* trigonal Zn₂In₂S₂Se₃ (P-3m1): SCAN+rVV10 calculated direct gap Eg,dir 0.792 eV
* trigonal In₄Al₂PAs₅ (P3m1): HSE06 calculated direct gap Eg,dir 1.157 eV, mh* (harmonic average over directions) 0.197 m_0
* orthorhombic ordered Zn₀.₂Hg₀.₈Se₀.₂Te₀.₈ (Imm2): HSE06 calculated direct gap Eg,dir 0.159 eV
* rhombohedral bismuth(III) selenide (R-3m), ε = +1% along [11-20], all other strain components zero: rev-vdW-DF2 calculated direct gap Eg,dir 0.163 eV; vs experimental value: unstrained Bi2Se3 (tetradymite, R-3m): band gap 0.27 eV (298 K)
* KHg2PSe4 (I222): MGGAC calculated direct gap Eg,dir 1.114 eV
* monoclinic Ag₂CdSiS₂Se₂ (C2), uniaxially strained by -0.8% along [010]: HSE06 calculated direct gap Eg,dir 1.867 eV, mh* (harmonic average over directions) 0.992 m_0, strain energy Es 0.170 meV atom⁻¹, uniaxial stress σ (positive in tension) -0.257 GPa
* tetragonal calcium titanium oxide: CAM-B3LYP calculated direct gap Eg,dir 6.882 eV; vs experimental value: CaTiO3 (orthorhombic perovskite, Pnma): smallest direct gap 3.5 eV (Gamma-Gamma, approximate)
* monoclinic ordered AuInTe₀.₂₅Se₁.₇₅ (Pm): r2SCAN calculated direct gap Eg,dir 1.864 eV
* C10H4N4S4 (P21/c), at 2 GPa: HSE06+D3 calculated direct gap Eg,dir 2.318 eV; vs experimental value: C10H4N4S4 (P21/c) at ambient pressure: optical gap 2.61 eV (powder, diffuse reflectance)
* InGaAl3Sb5 (R3m), +1.5% biaxial strain in the (0001) plane: HSE06 calculated direct gap Eg,dir 0.730 eV
* Cu2InAlO4 (P2/m), +1% biaxial strain in the (100) plane, other dimensions held: r²SCAN+D4 calculated direct gap Eg,dir 1.399 eV
* monoclinic WHf₂O₆ (C2): r2SCAN calculated direct gap Eg,dir 1.248 eV
* monoclinic C₄S₆ (P2₁/c), -3% biaxial strain parallel to (010): DD-RSH-CAM calculated direct gap Eg,dir 3.263 eV
* monoclinic ordered Y₃Sc₀.₅In₀.₅N₄ (C2/m), +2% biaxial (001) strain at constant perpendicular cell length: r2SCAN calculated direct gap Eg,dir 1.091 eV
* monoclinic ordered Mg₀.₂₅Cd₀.₇₅Se₀.₂₅S₀.₂₅Te₀.₅ (Cm): GW (G₀W₀@r²SCAN) calculated direct gap Eg,dir 1.956 eV
* Rb2SBr4 (I4/mmm), +4.5% shear strain between [100] and [001]: HSE06 calculated direct gap Eg,dir 3.182 eV, strain energy Es 1.246 meV atom⁻¹, shear stress 0.225 GPa
* trigonal Sr₃ZrTi₂O₉ (P-3m1): WC calculated direct gap Eg,dir 2.421 eV
* tetragonal PbHg₄Se₂Te₃ (I-4m2): HSE06 calculated direct gap Eg,dir 0.497 eV
* triclinic C₁₆H₁₁ITe (P1): r²SCAN+D3(BJ) calculated direct gap Eg,dir 1.024 eV
* hexagonal lanthana (P-3m1): HSE06 calculated direct gap Eg,dir 5.404 eV; vs experimental value: La2O3 (C-form, Ia-3): optical gap 5.6 eV (film, onset of strong absorption, UV absorption edge)
* cubic TiPdPb (F-43m): HSE06 calculated direct gap Eg,dir 1.525 eV, shear modulus (VRH average) 42.51 GPa, Hill Young's modulus EH 114.4 GPa, elastic constant C11 166.4 GPa, elastic constant C12 102.3 GPa, elastic constant C44 51.34 GPa
* orthorhombic C₂N₂Se (Cmce): HSE06+D3(BJ) calculated direct gap Eg,dir 4.902 eV
* monoclinic La₂Bi₄O₉ (C2): HSE12s calculated direct gap Eg,dir 2.602 eV
* triclinic C₄H₅IN₂O (P-1), P = 8 GPa: TASK calculated direct gap Eg,dir 3.882 eV
* tetragonal PbPtO₄ (I4₁md), in the unit cell of SnPtO₄: B3PW91 calculated direct gap Eg,dir 2.721 eV
* monoclinic cobalt trichloride (C2/m): QSGW calculated direct gap Eg,dir 4.678 eV, median optical excitation energy 8.862 eV
* C7H5IO2 (P21), at 1.5 GPa: LDA calculated direct gap Eg,dir 1.970 eV
* monoclinic Pb₅SnSe₆ (C2/m): LC-ωPBE calculated direct gap Eg,dir 4.296 eV
* triclinic C₃₀H₃₆Br₂N₂O₄ (P-1), P = 1.5 GPa: rVV10 (remark: doubtful: the cell isn't fully relaxed) calculated direct gap Eg,dir 1.570 eV
* double perovskite strontium aluminum tantalate, uniaxially strained by +1% along [110]: LDA calculated direct gap Eg,dir 3.429 eV
* monoclinic Cu₂N₂C₂SO (Pm): TASK calculated direct gap Eg,dir 2.566 eV
* triclinic C₄H₆N₄O₃S₂ (P-1), -0.5% biaxial strain parallel to (100): HSE06+D3(BJ) calculated direct gap Eg,dir 4.497 eV